First-principles data

corundum-type Ti2O3 (space group R-3c) by r2SCAN+U (remark: in the listed cell's axes, as a mean over any domains of the calculated C2/c structure) -> elastic constant C11 304 GPa, elastic constant C12 151 GPa, elastic constant C13 139 GPa, elastic constant C33 218 GPa, elastic constant C44 84.5 GPa, elastic constant C66 76.5 GPa
MnSn2 (space group I4/mcm) by r²SCAN -> spin moment of Mn 3.58 μB [experiment: ordered moment 2.33 μB (for Mn)]
higher manganese silicide Mn15Si26 by r2SCAN+D3 -> volume 11.5 Å³/atom [experiment: volume 12.18 Å³/atom (diffraction)]
CsCl-type HfRh by r2SCAN+D3 -> volume 17.0 Å³/atom [experiment: volume 16.80 Å³/atom (diffraction)]
Pb4V2O4(Se2O5)(SeO3)4 (space group Fdd2) by PBE0 -> formation energy -1.25 eV/atom
rock-salt BaTe (space group Fm-3m), on the r2SCAN+rVV10 structure by G₀W₀@r2SCAN -> calculated least direct gap 3.39 eV
PbF2 (space group Fm-3m) by r²SCAN -> cohesive energy 4.06 eV per atom [experiment: PbF2 (phase not stated): cohesive energy 244.2 kcal/mol]
triclinic Ag2Mo2O7 by GGA-PBE (remark: it relaxed far from the starting structure) -> calculated least direct gap 1.51 eV [experiment: smallest direct gap 2.71 eV (diffuse reflectance)]
L12 ZrRh3 by r²SCAN -> longitudinal speed of sound 5.97 km/s, transverse speed of sound 3.31 km/s, Debye temperature 441 K [experiment: Debye temperature 436 K (calorimetric)]
alpha-KNO3 by HSE06+D3 -> static dielectric constant 4.2 [experiment: static permittivity 5 (298 K, at 60 MHz)]
BeAl6O10 (space group P2_1/c) by LDA -> formation energy -3.37 eV/atom [experiment: BeAl6O10 (phase not stated): formation enthalpy -1344.9 kcal/mol, or -3.4306 eV/atom (298 K)]
sillenite-type Bi12TiO20, with r2SCAN cell and atomic positions by r2SCAN with independent particles and HSE06's gap, where absorption reaches 1 per μm (remark: by direct transitions alone, 0.43 eV above the indirect gap) -> calculated optical gap 3.95 eV [experiment: band gap 3.1 eV (sillenite, single crystal)]
BiMn2O5 (space group Pbam) by vdW-DF-cx -> lattice constant a 7.438 Å, lattice constant b 8.570 Å, lattice constant c 5.708 Å [experiment: a = 7.54, b = 8.534, c = 5.766 Å (diffraction, on the paper's own axes)]
A-type La2O3 by optB86b-vdW -> isotropic shear modulus 43.4 GPa, isotropic Young's modulus 116 GPa, isotropic Poisson's ratio 0.339, elastic constant C11 209 GPa, elastic constant C12 126 GPa, elastic constant C13 84.7 GPa
Tl2SnS3 (space group C2/m), on the r2SCAN+rVV10 structure by r2SCAN0 -> calculated least direct gap 2.33 eV [experiment: band gap 1.44 eV (monoclinic)]
forsterite (Mg2SiO4) (space group Pnma) by vdW-DF3-opt2 -> elastic constant C33 314 GPa, elastic constant C44 78.3 GPa, elastic constant C66 66.0 GPa
NaMnF3 (space group Pnma) by HSE06 -> lattice constant a 5.770 Å, lattice constant b 8.020 Å, lattice constant c 5.547 Å [experiment: a = 5.747, b = 8.004, c = 5.548 Å (diffraction, on the paper's own axes)]
zircon DyVO4 by r2SCAN0 -> bulk modulus 152 GPa [experiment: bulk modulus 118 GPa (powder, high-pressure X-ray diffraction in boron nitride)]
SiP2O7 (space group Pa-3) by r2SCAN+rVV10 (remark: the highest of several) -> LO phonon at Γ 1350 cm⁻¹
Sc3CrO6 (space group R-3) by revPBE -> highest phonon at Γ with LO-TO splitting 681 cm⁻¹
NaCl-type LiBr by vdW-DF3-opt2 -> isotropic shear modulus 19.5 GPa, isotropic Young's modulus 47.9 GPa, isotropic Poisson's ratio 0.225, elastic constant C11 52.6 GPa, elastic constant C12 17.2 GPa, elastic constant C13 17.2 GPa [experiment: shear modulus 15.02 GPa (NaCl structure, polycrystal, 298 K, Voigt-Reuss-Hill average of single-crystal constants, from single-crystal elastic constants), Young's modulus 37.67 GPa (NaCl structure, polycrystal, 298 K, Voigt-Reuss-Hill average of single-crystal constants, from single-crystal elastic constants), Poisson's ratio 0.267 (single crystal, 300 K), C11 39.37 GPa (NaCl structure, single crystal, 298 K, adiabatic, ultrasonic), C12 18.8 GPa (single crystal, 298 K)]
FeCr2O4 (space group Fd-3m) by HSE06 -> calculated band gap 3.11 eV [experiment: FeCr2O4 (Fddd): band gap 2.5 eV (single crystal, 10 K, optical conductivity onset from reflectivity)]
marcasite-type OsP2 (space group Pnnm) by revPBE+D3 -> lattice constant a 5.073 Å, lattice constant b 5.864 Å, lattice constant c 2.887 Å [experiment: a = 5.101, b = 5.902, c = 2.918 Å (diffraction, on the paper's own axes)]
NaCl-type SrSe by HSE06 -> static dielectric constant 10.7 [experiment: static permittivity 8.5]